Simulation summary

compound & symmetry & system & lab value & method & volume [Å³/atom] \\
\hline
Nb2 O8 Pb1 Sr1 & C2/m & - & - & HSE12s & 17.0 \\
Hg2Al & P63mc & - & - & r2SCAN+rVV10 & 22.3 \\
CaAlF6 & Fm-3m & - & - & DFT (LDA) & 15.6 \\
Heusler TiCu$_2$Al & - & - & volume 13.66 Å³/atom (diffraction) & DFT-PBEsol & 13.2 \\
Zr3IrCoNiAl3 & P-6 & - & - & PET-OMat-S (machine-learned potential) & 16.4 \\
Al4 Sr1 & I4/mmm & - & - & DFT (LDA) & 21.2 \\
ZnCdHgSe2Te & Cm & - & - & Stillinger-Weber (force field) & 27.7 \\
Ag1 N1 Ti2 Zr1 & P4/mmm & +2% uniaxial strain along [110] & - & r2SCAN+D3(BJ)+SOC & 15.3 \\
Cd3 S2 Te3 Zn2 & Imm2 & - & - & DFT-HSE06 & 28.6 \\
Cu3 Ru1 Ti4 & P4mm & - & - & DFT-PBEsol & 14.0 \\
Cu1 Ge1 Lu1 & P6$_3$mc & - & - & MS0 & 17.3 \\
Hg3ZnSeSTe2 & Amm2 & - & - & OFR2 & 29.1 \\
Mg1 Pt1 Si1 & P4/nmm & - & - & OFR2 & 16.9 \\
Ag1 Al1 Cd2 Te4 & I$\bar{4}$2m & - & - & TM & 32.1 \\
barium zinc oxysulfide (BaZnOS) & P6$_3$mc & - & BaZnOS (Cmcm): volume 19.47 Å³/atom (240 K, diffraction) & SCAN+rVV10 & 21.1 \\
BeAg2SnTe4 & I-42m & - & - & DFT-PBEsol & 29.4 \\
ordered In$_{0.75}$Ga$_{0.25}$As & Pmm2 & - & - & MS0 & 27.1 \\
K3AuO & Pm-3m & - & volume 28.78 Å³/atom (diffraction) & DFT (LDA) & 26.0 \\
zinc-blende SiGe & F-43m & +1.5% uniaxial strain along [110] & - & Tersoff (force field) & 21.5 \\
Na2MgHgF6 & R3 & - & - & PET-MAD-S 1.6 (machine-learned potential) & 13.3 \\
D03 Cu$_3$Al & - & +0.75% uniaxial strain along [111] & - & r2SCAN+D3(BJ) & 11.9 \\
La1 P1 Pt5 & P4/mmm & - & - & BEEF-vdW & 17.9 \\
hafnium ditelluride (HfTe$_2$) & P6$_3$mc & - & - & DFT (LDA) & 28.2 \\
Cr1 O4 Sn1 & P2$_1$3 & - & - & CHGNet 0.3.0 (machine-learned potential) & 15.6 \\
potassium hexafluoropalladate(IV) (K$_2$PdF$_6$) & P$\bar{3}$m1 & - & volume 14.68 Å³/atom (diffraction) & DFT-r2SCAN & 14.5 \\
Ag1 La2 Zn3 & P$\bar{6}$m2 & - & - & DFT-r2SCAN & 23.3 \\
Al1 Ca3 Cd1 Mg1 & I4/mmm & - & - & r2SCAN+SOC & 28.0 \\
Cd3HgS4 & R3m & - & - & DFT-PBEsol & 24.9 \\
As2 S1 Sc3 & Immm & -3% biaxial strain in the (100) plane & - & PET-MAD-S 1.6 (machine-learned potential) & 18.8 \\
Ca2 Rh2 Zn1 & Immm & - & - & BLYP & 21.1 \\
MoTeS4 & P2/m & - & - & r2SCAN+rVV10 & 22.6 \\
S1 Si1 Te1 & R$\bar{3}$m & +1.5% biaxial strain in the (0001) plane & - & rev-vdW-DF2 & 23.3 \\